PBE+D3(BJ) gives AlAs a volume of 22.9 Å³ per atom. When it is measured, the volume is 22.67 Å³/atom (diffraction).

DFT (r2SCAN) predicts that the (100) surface of LaAgSb2 (space group P4/nmm) (8.8 Å film) (remark: doubtful) has a density of states within about 0.2 eV of the Fermi level of 0.277 states/eV per atom.

rev-vdW-DF2 predicts that CCsNS (100) (space group No. 62) (4.0 Å thick layer) has an electron affinity of 1.76 eV.

PET-MAD-S 1.6 (machine-learned potential) gives the (100) surface of SrSnP (space group P4/nmm) (4.3 Å film) a surface energy of 0.72 J/m².

HSEsol predicts that neutral interstitial vanadium in O$_{7}$RuSr$_{3}$V (space group No. 107) (supercell size: 24 atoms) has a net spin moment of the cell of 5 μB and a largest spin moment on one atom of 1.498 μB.

DFT (LDA) predicts that Zn substituting for Ag in Ti2Ag (space group I4/mmm) (1 in 9) has a density of states within about 0.4 eV of the Fermi level of 0.811 states/eV per atom.

DFT (PBEsol) gives FNZr (110) (space group No. 216) (3.6 Å thick layer) an ionization energy of 5.68 eV.

PET-OMat-S (machine-learned potential) predicts that AgCu$_{3}$Mg$_{2}$ (space group No. 166) (remark: doubtful: the cell and its end members may not have kept one structure) has an energy of mixing from MgCu2 and MgAg2 in the Fd-3m structure of 19.94 meV/atom.

MACE-MPA-0 (machine-learned potential) gives BNi (space group No. 63) a volume of 7.9 Å³ per atom. When BNi (Cmcm) is measured, the volume is 8.02 Å³/atom (diffraction).

DFT (PBE) gives BiSb (11$\bar{2}$0) (space group No. 160) (11.1 Å thick layer) (remark: doubtful: it includes the strain energy of another functional's geometry) a surface energy of 0.34 J/m².

DFT (LDA) predicts that CoFeSi$_{2}$ (space group No. 4) has a largest spin moment on one atom of 0.696 μB.

DFT (PBE) gives a 2D sheet of BiSbSe$_{2}$Te (remark: doubtful) an electron affinity of 4.77 eV.

DFT (PBEsol) predicts that In$_{2}$S$_{3}$ (space group No. 8) (remark: doubtful) has a mean electronic relative permittivity of 6.474 and a long-wavelength refractive index (mean over directions) of 2.544. In the lab, In2S3 (I41/amd) shows an electronic permittivity of 6.5. In the lab, In2S3 (γ, P-3m1) shows a refractive index of 2.84 (300 K, Sb-doped).

PET-OMat-S (machine-learned potential) gives neutral antisite Si on the W sublattice in tetragonal Si$_{2}$W (in-plane strain: -3.6% biaxial, plane: (001), cell size: 27 atoms, μ_W at the W-rich limit) a formation energy of 4.81 eV.

DFT (PBE) predicts that Al$_{3}$CoNi$_{2}$ (100) (space group No. 65) (4.0 Å thick layer) has a work function of 4.88 eV.

DFT (r2SCAN) predicts that a Hf dopant on a La site in F$_{6}$LaLu (space group No. 10) (1 of 4 replaced) has a lattice constant a of 4.414 Å, a lattice constant b of 4.014 Å, a lattice constant c of 6.869 Å, a mean distance from the doped site to its 8 nearest neighbours of 2.217 Å and a change in volume per atom of -3.551 %.

DFT (PBE) predicts that the neutral N vacancy (site 5 of 6) in GaIn$_{5}$N$_{6}$ (space group No. 156) (36-atom supercell, elemental reference states) has a formation energy of 1.52 eV.

DFT (PBE) predicts that chalcopyrite AgGaS$_{2}$ (110) (space group No. 122) (8.2 Å thick layer) has a mean distance to the nearest neighbour of 2.333 Å, a distance between the film's outermost nuclei of 7.173 Å and a shortest distance between two atoms of 2.211 Å.

DFT (r2SCAN) gives ClH$_{2}$Sc (11$\bar{2}$0) (space group No. 191) (7.1 Å thick layer) an ionization energy of 5.63 eV.

HSE06@PBE predicts that HgSe (10$\bar{1}$0) (space group No. 154) (4.9 Å thick layer) has an electron affinity of 4.24 eV.

DFT (LDA) gives the (11-20) surface of NaTiAsCl (space group R3m) (5.2 Å film) a surface energy of 0.52 J/m².

DFT (PBEsol) predicts that Si$_{2}$Th (110) (space group No. 141) (7.2 Å thick layer) has a computed band gap of 0.00 eV. Experimentally, bulk Si2Th (I41/amd) has a band gap of 0 eV (a metal, no gap).

DFT (PBE) predicts that Ta3Mn3Sb2 (space group Pmm2) has a lattice constant a of 5.076 Å, a lattice constant b of 5.208 Å and a lattice constant c of 5.044 Å.

DFT (PBE) gives ordered W$_{0.5}$Mo$_{0.5}$Si$_{2}$ (space group No. 12) a density of states within about 0.2 eV of the Fermi level of 0.086 states/eV per atom.